Calculated properties

## Cu2Ni2Co (Imm2, orthorhombic)
r²SCAN results
volume: 11 Å³ per atom

## LaRh2Ga2 (P4/nmm)
PET-OMat-S (machine-learned potential) results
lowest optical phonon at the zone centre (negative if imaginary): 28.09 cm⁻¹

## SnNiCa (P4/nmm, tetragonal), -2% strain applied along the [001] axis
PBEsol results
density of states within about 0.2 eV of the Fermi level: 0.719 states/eV per atom
energy relative to the unstrained cell: 2.461 meV/atom
uniaxial stress, positive in tension: -1.717 GPa

## HgSiSe (P3m1, trigonal), 1 GPa
MS2 results
density of states within about 0.2 eV of the Fermi level: 0.281 states/eV per atom
mean Fermi velocity: 7.407 10⁵ m/s

## CrFeIr2 (Pmmm), +3% biaxial strain in the (001) plane, other dimensions held
r²SCAN results
remark: doubtful
orbital moment of the most magnetic element: 0.086 μB
energy relative to the unstrained cell: 45.98 meV/atom
mean in-plane stress, positive in tension: 14.85 GPa

## Al6PtNiRh4 (P4/mmm, tetragonal)
PET-OMat-S (machine-learned potential) results
remark: without LO-TO splitting
top optical phonon: 384 cm⁻¹

## MgIn2Se4 (I422), at 4 GPa
r²SCAN results
remark: doubtful: two programs disagree under PBEsol
refractive index at 589 nm: 3.316

## TlSeO2F (P21/m)
PBEsol results
volume: 19 Å³ per atom

## ScS4 (P4/mcc, tetragonal)
r²SCAN results
shear modulus (Hill average): 34.67 GPa
Young's modulus (Hill average): 85.44 GPa
elastic constant C11: 122.1 GPa
elastic constant C12: 36.75 GPa
elastic constant C13: 16.98 GPa
elastic constant C33: 99.42 GPa

## Ni2AsI (R3m, rhombohedral), 0.5 GPa
r²SCAN+rVV10 results
lattice constant a: 3.684 Å
lattice constant c: 20.22 Å
density: 6.692 g/cm³
mean distance to the nearest neighbour: 2.356 Å
shortest distance from As to its first shell of neighbours: 2.305 Å
longest distance from As to its first shell of neighbours: 2.309 Å

## Au2PtLa (C2/c, monoclinic), 4.5 GPa
HSE06 results
calculated band gap: 0.0 eV

## SnZnBeGeP4 (C2, monoclinic)
HSEsol results
calculated band gap: 1.7 eV

## SnHgCu2SeS2Te (Cm, monoclinic)
BEEF-vdW results
density of states within about 0.2 eV of the Fermi level: 0.098 states/eV per atom

## γ-lithium orthophosphate, +3% (010) biaxial strain
PBEsol results
lowest optical phonon at the zone centre (negative if imaginary): 83.79 cm⁻¹

## CrVAs2 (Pmc21, orthorhombic)
r²SCAN results
bulk modulus: 156 GPa

## C14H16As2S6 (P-1), at 4 GPa
r²SCAN+D3(BJ) results
volume: 10 Å³ per atom

## ZrSnPt2Se8 (P1)
PET-OMat-S (machine-learned potential) results
remark: doubtful: it includes the strain energy of another functional's geometry
energy of formation: -0.6 eV per atom

## SnCuS3 (R-3, rhombohedral)
r²SCAN+rVV10 results
calculated band gap: 0.0 eV

## Mg3N2 (P-3m1)
B3PW91 results
calculated band gap: 3.2 eV
measured: Mg3N2 (Ia-3): band gap = 2.8 eV

## GdSc2ZnN (P4/mmm), at 2.5 GPa
PBEsol results
density of states within about 0.2 eV of the Fermi level: 0.772 states/eV per atom
spin polarisation near the Fermi level: -23.42 %
largest spin moment on one atom: 6.936 μB

## C2H5N3O3 (Cc, monoclinic)
r²SCAN+D3(BJ) results
volume: 8 Å³ per atom
measured: volume = 8.42 Å³/atom (77 K, diffraction)

## Ga8P4As3Sb (P3m1, trigonal)
PBEsol results
volume: 22 Å³ per atom

## Sb4S3Se2Te (P3m1, trigonal), +1.5% strain applied along the [1-100] axis
r²SCAN+D3(BJ) results
energy relative to the unstrained cell: 1.225 meV/atom
uniaxial stress, positive in tension: 0.986 GPa

## MoTi2CrN4 (R3m, rhombohedral), using the CrTi2ZrN4 cell parameters
PBEsol+DMFT results
largest lasting moment of a d shell in the paramagnet: 2.116 μB
largest instantaneous moment of a d shell: 2.597 μB

## AlCd4Hf5 (P4/mmm, tetragonal), +1.5% (001) biaxial strain
r²SCAN results
density of states within about 0.2 eV of the Fermi level: 0.847 states/eV per atom
mean in-plane stress, positive in tension: 1.389 GPa

## TaNb3B4 (Pm-3m), -0.8% uniaxial strain along [110]
r²SCAN results
calculated band gap: 0.0 eV

## dicalcium germanate (Ca2GeO4) (Ama2, orthorhombic)
SCAN results
hole mass (harmonic mean over directions): 1.196 m_e

## Hg2Mn4S5Se (P3m1, trigonal)
HSEsol results
calculated band gap: 1.0 eV

## Mo5TiGe2 (P-4m2, tetragonal)
LDA results
density of states within about 0.2 eV of the Fermi level: 0.479 states/eV per atom

## hexagonal cadmium(II) selenide
bond-order (force field) results
volume: 28 Å³ per atom
measured: volume = 28.05 Å³/atom (diffraction)

## C8H4As2 (P21/c, monoclinic)
DSH results
calculated band gap: 3.0 eV

## C8H6N2O2S4 (P-1), at 1.5 GPa
r²SCAN+D3(BJ) results
hole mass (harmonic mean over directions): 0.613 m_e